In experiments on Al2Cu (I4/mcm), a = 6.07, c = 4.87 Å (θ (tetragonal), precipitate in Al alloy matrix) and the density is 4.36 g/cm³ (θ). With DFT (r2SCAN), we obtain for θ-Al2Cu (space group I4/mcm) a lattice parameter a of 5.987 Å, a lattice parameter c of 4.813 Å, a ρ of 4.524 g/cm³, a mean NN distance of 2.504 Å and a minimum Cu–neighbor distance d_min of 2.407 Å.
With hybrid DFT (HSE06), we obtain for SnGeSi6 (space group Pmm2) a lattice parameter a of 3.957 Å, a unit cell dimension b of 3.957 Å, a lattice parameter c of 11.25 Å, a ρ of 3.393 g/cm³, a mean NN distance of 2.401 Å and a shortest center-to-vertex distance in the Ge coordination polyhedron of 2.414 Å.
Calculations on BeMg3S2SeTe (space group Cm) (under uniaxial strain of -0.8% in the [010] direction) with DFT (r2SCAN) yield a lattice parameter a of 14.79 Å, a unit cell dimension b of 4.053 Å, a lattice parameter c of 7.066 Å, a ρ of 3.099 g/cm³, a mean NN distance of 2.344 Å and a shortest center-to-vertex distance in the Te coordination polyhedron of 2.478 Å.
Calculations on Br6Tl2Zr (space group R-3) with r2SCAN+rVV10 yield a lattice parameter a of 7.467 Å, a lattice parameter c of 17.75 Å, a ρ of 5.692 g/cm³, a mean NN distance of 2.783 Å and an average bond length from Tl to its 9 closest atoms of 3.567 Å.
With DFT (PBEsol), we obtain for AsInSSe3 (space group P1) a lattice parameter a of 5.745 Å, a unit cell dimension b of 5.791 Å, a lattice parameter c of 6.286 Å, a ρ of 4.683 g/cm³ and a mean NN distance of 2.329 Å.
With DFT (r2SCAN), we obtain for AlCHfSc2 (space group P4/mmm) a lattice parameter a of 4.466 Å, a lattice parameter c of 4.482 Å, a ρ of 5.710 g/cm³, a mean NN distance of 2.420 Å and an average bond length from Al to its 12 closest atoms of 3.162 Å.
In experiments on ZnCN2 (I-42d) at ambient pressure, a = 8.805, c = 5.433 Å (293 K, diffraction). Calculations on ZnCN2 (space group I-42d) (at 6 GPa) with hybrid DFT (HSE06) yield a lattice parameter a of 8.391 Å, a lattice parameter c of 5.521 Å, a ρ of 3.602 g/cm³, a mean NN distance of 1.397 Å, a shortest center-to-vertex distance in the Zn coordination polyhedron of 1.946 Å and a longest Zn–X distance (X = first-shell neighbor) of 2.004 Å.
With DFT (r2SCAN), we obtain for CaMg5P4 (space group P-3m1) ((0001) in-plane biaxial strain of +0.8%) a lattice parameter a of 4.221 Å, a lattice parameter c of 13.43 Å, a ρ of 2.288 g/cm³, a mean NN distance of 2.632 Å, a shortest center-to-vertex distance in the Ca coordination polyhedron of 3.010 Å and a longest Ca–X distance (X = first-shell neighbor) of 3.010 Å.
With DFT (r2SCAN), we obtain for Al3As2P (space group I-4m2) a lattice parameter a of 3.967 Å, a lattice parameter c of 16.81 Å, a ρ of 3.287 g/cm³, a mean NN distance of 2.419 Å, a shortest center-to-vertex distance in the Al coordination polyhedron of 2.392 Å and a longest Al–X distance (X = first-shell neighbor) of 2.447 Å.
With DFT (r2SCAN), we obtain for HfNb3Sn2 (space group Amm2) a lattice parameter a of 5.069 Å, a unit cell dimension b of 5.070 Å, a lattice parameter c of 9.203 Å, a ρ of 9.754 g/cm³ and a mean NN distance of 2.925 Å.
Calculations on AgAuSn8 (space group C222) ((100) in-plane biaxial strain of +2%) with DFT (r2SCAN) yield a lattice parameter a of 6.365 Å, a unit cell dimension b of 12.39 Å, a lattice parameter c of 6.642 Å, a ρ of 7.951 g/cm³, a mean NN distance of 2.904 Å and a shortest center-to-vertex distance in the Au coordination polyhedron of 2.896 Å.
Calculations on AuMgNNi2 (space group P4/mmm) with DFT (r2SCAN) yield a lattice parameter a of 3.811 Å, a lattice parameter c of 4.135 Å, a ρ of 9.752 g/cm³, a mean NN distance of 2.096 Å and an average bond length from Mg to its 2 closest atoms of 2.067 Å.
In experiments on unstrained WO3 (P21/c), the density is 7.16 g/cm³ (specific gravity). In experiments on unstrained WO3 (P4/ncc), a = 5.288, c = 7.863 Å (diffraction). Calculations on tetragonal WO3 (space group P4/ncc) (-3% uniaxial strain along [110]) with DFT (r2SCAN) yield a lattice parameter a of 5.108 Å, a lattice parameter c of 8.040 Å, a ρ of 7.343 g/cm³, a mean NN distance of 1.810 Å, a shortest center-to-vertex distance in the O coordination polyhedron of 1.733 Å and a longest O–X distance (X = first-shell neighbor) of 1.899 Å.
Calculations on Cd3Hg2S5 (space group R3m) (under uniaxial strain of -2% in the [0001] direction) with hybrid DFT (HSE06) yield a lattice parameter a of 4.199 Å, a lattice parameter c of 50.05 Å, a ρ of 5.860 g/cm³, a mean NN distance of 2.545 Å, a shortest center-to-vertex distance in the Hg coordination polyhedron of 2.553 Å and a longest Hg–X distance (X = first-shell neighbor) of 2.557 Å.
Calculations on InAlP2 (space group P3m1) (-0.75% uniaxial strain along [0001]) with DFT (r2SCAN) yield a lattice parameter a of 4.014 Å, a lattice parameter c of 6.560 Å, a ρ of 3.696 g/cm³, a mean NN distance of 2.410 Å, a shortest center-to-vertex distance in the P coordination polyhedron of 2.356 Å and a longest P–X distance (X = first-shell neighbor) of 2.549 Å.
Calculations on CaZnSi2N4 (space group I-4) with DFT (r2SCAN) yield a lattice parameter a of 4.859 Å, a lattice parameter c of 7.618 Å, a ρ of 4.019 g/cm³ and a mean NN distance of 1.865 Å.
With DFT (r2SCAN), we obtain for Cu5Rh (space group P2/m) a lattice parameter a of 3.687 Å, a unit cell dimension b of 3.612 Å, a lattice parameter c of 5.669 Å, a ρ of 9.782 g/cm³, a mean NN distance of 2.520 Å and an average bond length from Rh to its 12 closest atoms of 2.577 Å.
Calculations on Ag8CuNi (space group Cmmm) with DFT (r2SCAN) yield a lattice parameter a of 4.047 Å, a unit cell dimension b of 19.57 Å, a lattice parameter c of 4.032 Å, a ρ of 10.24 g/cm³, a mean NN distance of 2.741 Å and a shortest center-to-vertex distance in the Cu coordination polyhedron of 2.666 Å.
Calculations on CaLa2SnN (space group P4/mmm) with DFT (r2SCAN) yield a lattice parameter a of 5.093 Å, a lattice parameter c of 4.949 Å, a ρ of 5.829 g/cm³ and a mean NN distance of 2.718 Å.
Calculations on AlInNi2Pt2Ti2 (space group P-4m2) (under uniaxial strain of +0.5% in the [001] direction) with DFT (r2SCAN) yield a lattice parameter a of 4.234 Å, a lattice parameter c of 6.546 Å, a ρ of 10.54 g/cm³, a mean NN distance of 2.623 Å, a shortest center-to-vertex distance in the Al coordination polyhedron of 2.569 Å and a longest Al–X distance (X = first-shell neighbor) of 2.594 Å.
Experimentally, N3SO2F (Cc) has a = 7.002, b = 13.512, c = 5.017 Å (150 K, X-ray diffraction, on the paper's own axes). With r2SCAN+D3(BJ), we obtain for N3SO2F (space group Cc) (remark: doubtful: two programs disagree under rVV10) a lattice parameter a of 6.908 Å, a unit cell dimension b of 13.35 Å and a lattice parameter c of 4.940 Å.
With hybrid DFT (HSE06), we obtain for Al2As3In3P2 (space group Imm2) a lattice parameter a of 4.128 Å, a unit cell dimension b of 4.139 Å, a lattice parameter c of 29.31 Å, a ρ of 4.543 g/cm³, a mean NN distance of 2.514 Å and a shortest center-to-vertex distance in the P coordination polyhedron of 2.418 Å.
With hybrid DFT (HSE06), we obtain for Au2Br3IK6 (space group C2) a lattice parameter a of 8.342 Å, a unit cell dimension b of 14.49 Å, a lattice parameter c of 8.335 Å, a ρ of 3.482 g/cm³, a mean NN distance of 3.349 Å and a β (conventional cell) of 109.6 degrees.
Calculations on GeO4Si (space group Cmmm) ((001) in-plane biaxial strain of -1%) with DFT (r2SCAN) yield a lattice parameter a of 5.987 Å, a unit cell dimension b of 6.051 Å, a lattice parameter c of 2.792 Å, a ρ of 5.408 g/cm³, a mean NN distance of 1.794 Å and a shortest center-to-vertex distance in the Ge coordination polyhedron of 1.855 Å.